Simulation summary

When In4Al3P6As in Cm, No. 8 (keeping the In4Al3P6Sb lattice) is calculated with TASK, the theoretical smallest direct gap is 2.490 eV. When wurtzite-derived Zn2SbN3 is calculated with DFT-HSE06, the theoretical smallest direct gap is 1.527 eV. As measured, Zn2SbN3 (alloy, P63mc) has a band gap of 1.55 eV (film, 4.25 K, near-band-edge photoluminescence). We ran DFT-r2SCAN on MgCdTeS in Pm, No. 6 (+5.4% shear deformation between [001] and [010]) and found that its theoretical smallest direct gap is 1.491 eV. We ran DFT-r2SCAN on NaAl2BiO6 in R3, No. 146 and found that its theoretical smallest direct gap is 1.269 eV. We ran DFT-HSE06 on InAl3N4 in P3m1 (at 4 GPa) and found that its theoretical smallest direct gap is 2.650 eV. We ran HSE06@PBE on GaAl2N3 in I-4m2, No. 119 (-2% biaxial strain parallel to (001)) and found that its theoretical smallest direct gap is 4.681 eV. Measurements on GaAl2N3 (alloy, P63mc) find a band gap of 4.87 eV (film, optical transmittance and reflectance). We ran evGW0@r2SCAN on YSc2InN4 in I4/mmm and found that its theoretical smallest direct gap is 1.774 eV. We ran DFT-HSE06 on MgCd2As2 in P-3m1, No. 164 and found that its theoretical smallest direct gap is 0.591 eV. We ran DFT (LDA) on NaYIn2Br6 in R3, No. 146 (+1.8% shear deformation between [0001] and [11-20]) and found that its theoretical smallest direct gap is 3.249 eV. We ran HSE06+D3(BJ) on Hf2TiSSe5 in Cm, No. 8 and found that its theoretical smallest direct gap is 0.606 eV. We ran DFT (LDA) on N in P6_3/mmc, No. 194 (+4.5% strain along [11-20], no Poisson relaxation) and found that its theoretical smallest direct gap is 6.574 eV. Experimentally, N2 (Pa-3) has an optical gap of 8.5 eV (film, 6 K, VUV absorption). When RbKCaH4 in I4mm, No. 107 is calculated with RS-DDH, the theoretical smallest direct gap is 6.017 eV. When Ba3MoS6 in C2/m, No. 12 is calculated with r2SCAN50+SOC, the theoretical smallest direct gap is 2.764 eV. When Sr2MgSb2 in Cmc2_1, No. 36 is calculated with DD-r2SCANH, the theoretical smallest direct gap is 1.994 eV. We ran r2SCAN0 on Mg2Zn2S3Se in Pm, No. 6 (+1.6% [010] uniaxial strain) and found that its theoretical smallest direct gap is 4.446 eV. We ran DFT-HSE06 on Ra2LaBiO6 in C2/m, No. 12 and found that its theoretical smallest direct gap is 3.657 eV. We ran EV93 on ZrTi2S3Se3 in P3m1, No. 156 (remark: doubtful: the gap is so narrow that the bands may be crossed or inverted) and found that its theoretical smallest direct gap is 0.318 eV. When SrSiNb2O8 in C2/m, No. 12 is calculated with DFT-HSE06, the theoretical smallest direct gap is 6.049 eV. We ran DFT-HSE06 on In2Al3P5 in I-4m2, No. 119 and found that its theoretical smallest direct gap is 2.122 eV. When K2ScSbTe3S in Pm, No. 6 (+1.2% [001] uniaxial strain) is calculated with r2SCAN+D3(BJ)-ATM, the theoretical smallest direct gap is 1.700 eV. We ran SCAN0 on CsAg2Cl3 in Immm, No. 71 (keeping the RbAg2Cl3 lattice) and found that its theoretical smallest direct gap is 4.654 eV. We ran HSE06+D3(BJ) on TiSn2Se6 in C2/m, No. 12 (keeping the HfSn2Se6 lattice) and found that its theoretical smallest direct gap is 0.836 eV. When B3PAsSb in Imm2, No. 44 (under 9 GPa pressure) is calculated with WC, the theoretical smallest direct gap is 0.444 eV. When Ga5P2As2Sb in Imm2, No. 44 (keeping the Al5P2As2Sb lattice) is calculated with B3LYP, the theoretical smallest direct gap is 1.456 eV.